DFT results

According to HSE06+D3, KNbO3 (Pm-3m) has a calculated E_g^dir of 3.62 eV.
According to CAM-B3LYP, wurtzite AgI (cell and ions relaxed in r2SCAN+rVV10) has a calculated E_g^dir of 5.13 eV. Measurements on it find a band gap of 2.8 eV (wurtzite, 300 K).
According to MS2, CuCrO2 (R-3m) has a calculated E_g^dir of 2.07 eV. When it is measured, the smallest direct gap is 3.24 eV (powder, 295 K, diffuse reflectance).
According to CAM-B3LYP, tetragonal CsPb2Br5 (I4/mcm) (on the r2SCAN+rVV10 structure) has a calculated E_g^dir of 6.77 eV.
At the PBE0 level, tetragonal CdMoO6Te (P-421m, #113) shows a calculated E_g^dir of 5.40 eV. As measured, it has a band gap of 3.59 eV (tetragonal).
According to HSE06+D3, inyoite (CaB3O3(OH)5·4H2O) has a calculated E_g^dir of 6.97 eV.
At the TASK level, spinel CdFe2O4 (Fd-3m) (on the r2SCAN+U structure) shows a calculated E_g^dir of 2.23 eV. In the lab, CdFe2O4 (alloy, Fd-3m) shows a smallest direct gap of 2.1 eV (film, 130 nm, optical absorption).
At the vdW-DF2 level, orthorhombic Cl4Cs2Hg (Pnma, #62) shows a calculated E_g^dir of 2.42 eV.
According to GLLB-SC, zircon-type O4SiZr (r2SCAN-optimized structure) has a calculated E_g^dir of 8.40 eV.
According to QSGW with the vertex, alpha-Mg3Sb2 (cell and ions relaxed in r2SCAN+rVV10) has a calculated E_g^dir of 2.08 eV.
According to HSE06+D3, skutterudite As3Co has a calculated E_g^dir of 0.77 eV. Measurements on it find a band gap of 0.18 eV (skutterudite, polycrystal, hot-pressed, resistivity).
According to vdW-DF3-opt2, β-UO3 (P21) has a calculated E_g^dir of 1.43 eV. Experiment gives UO3 (P21) a band gap of 2.17 eV (experimental value quoted from Idriss).
According to r2SCAN+D4, monoclinic CoP2 (P21/c, #14) has a calculated E_g^dir of 0.58 eV. Measurements on it find a band gap of 0.34 eV (powder, temperature dependence of resistivity).
According to BLYP, orthorhombic LuPrSe3 (Cmcm, #63) (remark: 4f levels left out) has a calculated E_g^dir of 1.07 eV.
According to PBE0, Li2WO3(TeO3) (P21/c) has a calculated E_g^dir of 5.69 eV.
At the DD-RSH-CAM with spin-orbit coupling level, Tl3PS4 (Pnma) (on the r2SCAN+rVV10 structure) shows a calculated E_g^dir of 2.73 eV. As measured, it has a band gap of 2.0 eV (from S K emission and absorption edges, error 0.2 eV, X-ray emission and absorption).